Simulation summary

DFT-PBEsol predicts that Co4NiPd3 in P-6m2 has a mean atomic volume of 12 A^3/atom.
DFT-r2SCAN gives the neutral oxygen vacancy (VO) in Ba6In2O in P21/c, #14 (36-atom cell, from the pure elements) a defect formation energy of 5.5 eV.
DFT-r2SCAN predicts that the neutral tin vacancy (VSn) in Pd5SnSi in P4/mmm, #123 (28-atom cell, from the pure elements) has a defect formation energy of 3.2 eV.
DFT-PBEsol gives the FeAsO4 (1 0 0) surface in Pmn21, #31 (5.8 Å film) (remark: not the ground state) a γ_surf of 0.6 J/m².
DFT-PBEsol predicts that an antimony-on-lead substitution (SbPb) (site 3 of 6) in Pb6SnSe4Te3 in Cm, #8 (1 in 18) has an a-axis lattice constant of 7.618 Å, a cell parameter along the b axis of 4.382 Å, a c of 25.33 Å, a doped-site bond distance d_avg, averaged over the 6 nearest neighbours of 2.998 Å and a ΔV_atom/V_atom of -0.382 %.
r2SCAN+D3(BJ) predicts that the neutral gallium vacancy (VGa) (site 6 of 6) in ordered GaTe0.5Se0.5 in P3m1, #156 (36-atom cell, from the pure elements) has a defect formation energy of 2.2 eV.
r2SCAN+SOC predicts that the Pt4AuCu (1 1 0) surface in P4/mmm, #123 (7.8 Å film) has a γ_surf of 1.9 J/m².
DFT-HSE06 gives the YInO3 (0 0 1) surface in Pnma, #62 (10.9 Å film) a calculated bandgap of 3.4 eV. When bulk YInO3 (P63cm) is measured, the band gap is 3.8 eV (powder, diffuse reflectance edge).
DFT-PBEsol gives the Nb8Co (1 0 0) surface in I4/mmm, #139 (14.4 Å film) an E_vac − EF of 3.8 eV.
PET-MAD-S 1.6 (machine-learned potential) predicts that the neutral germanium vacancy (VGe) in Li2CaGe in Fm-3m, #225 (64-atom cell, from the pure elements) has a defect formation energy of 3.5 eV.
r2SCAN+rVV10 gives a two-dimensional crystal of Pt3TiTeSe7 in Cm, #8 (1 layer) (remark: doubtful) an electron affinity χ of 5.1 eV.
DFT-r2SCAN predicts that the neutral oxygen vacancy (VO) (next to 2 Pt and 1 Ru) in RuPtO4 in P21/c, #14 (24-atom cell) has an average outward relaxation of the first-neighbor shell around the defect of -0.082 Å and a maximum host-atom displacement Δr_max of 0.133 Å.
vdW-DF-cx predicts that the neutral iridium vacancy (VIr) in LaIrAl in Pnma, #62 (24-atom cell, from the pure elements) (remark: doubtful: it includes the strain energy of another functional's geometry) has a defect formation energy of 2.2 eV.
r2SCAN+SOC predicts that IrGaGe2 in Cmcm, #63 has a ΔHf of -0.2 eV/atom.
DFT-r2SCAN gives a neutral palladium-on-arsenic antisite defect (PdAs) (4-fold site) in Sr2Pd4PAs3 in P-4m2, #115 (40-atom cell) an average outward relaxation of the first-neighbor shell around the defect of 0.098 Å and a maximum host-atom displacement Δr_max of 0.119 Å.
DFT (LDA) gives the VMoAs4 (0 1 0) surface in Cm, #8 (8.2 Å film) a density of states N(E) averaged over approximately EF ± 0.2 eV of 0.458 states/eV per atom.
r2SCAN+SOC predicts that the neutral platinum vacancy (VPt) in Pt2CuZn in I4/mmm, #139 (32-atom cell) has a density of states N(E) averaged over approximately EF ± 0.4 eV of 0.423 states/eV per atom.
PET-OMat-S (machine-learned potential) gives Ag2SiS3 in P21/c, #14 a ΔHf of -0.4 eV/atom.
DFT-HSE06 gives the InTeS2 (10-10) surface in R-3m, #166 (5.4 Å film) a calculated bandgap of 0.0 eV.
DFT-PBEsol gives a neutral zinc-on-magnesium antisite defect (ZnMg) in MgAu2ZnAl in P3m1, #156 (30-atom cell) a density of states N(E) averaged over approximately EF ± 0.4 eV of 0.245 states/eV per atom.
DFT-HSE06 predicts that a thin film exposing the (10-10) face of Zr6VGa2 (about 13 Å thick (on the ordered crystal's own axes)) has a calculated bandgap of 0.0 eV.
BEEF-vdW predicts that a neutral interstitial nitrogen atom (N(i)) in Ti3In in Fm-3m, #225 (32-atom cell) has a density of states N(E) averaged over approximately EF ± 0.4 eV of 1.278 states/eV per atom, a degree of spin polarisation around EF of -10.78 % and a maximum atom-resolved spin moment of 1.093 Bohr magnetons.
DFT (LDA) predicts that Hg2Zn8S2Te7Se in C2, #5 has a ΔHf of -0.4 eV/atom.
DFT (LDA) gives a neutral Ni vacancy (site 1 of 4) in Sc3Ni8Sn in Cm (36-atom cell) a density of states N(E) averaged over approximately EF ± 0.4 eV of 0.876 states/eV per atom.
TASK predicts that the CsKCd2Sb2 (11-20) surface in P-3m1, #164 (7.2 Å film) has an electron affinity χ of 2.2 eV.
DFT-PBEsol gives the neutral oxygen vacancy (VO) in CdGa2O4 in P-42m, #111 (28-atom cell, from the pure elements) a defect formation energy of 3.8 eV.
DFT-r2SCAN predicts that an arsenic-on-iron substitution (AsFe) in B2 CoFe (1 in 16) has an a-axis lattice constant of 2.843 Å, a doped-site bond distance d_avg, averaged over the 8 nearest neighbours of 2.481 Å and a ΔV_atom/V_atom of 0.535 %.
DFT (LDA) gives the PdZn8 (1 1 0) surface in I4/mmm, #139 (11.5 Å film) a calculated bandgap of 0.0 eV.
DFT-PBEsol predicts that Hf2Zr2NbN5 in I4mm, #107 (remark: without LO-TO splitting) has an ω_max(Γ) of 600 1/cm.
DFT-PBEsol gives BaCeN2 in P63/mmc, #194 a mean atomic volume of 18 A^3/atom.
PET-OMAD-S+D3(BJ) (machine-learned potential) predicts that Al5GaSe6 in Cm, #8 has a mean atomic volume of 23 A^3/atom.
DFT-HSE06 gives the RaAg2SiSe4 (0 0 1) surface in I222, #23 (12.5 Å film) an ionisation energy of 5.3 eV.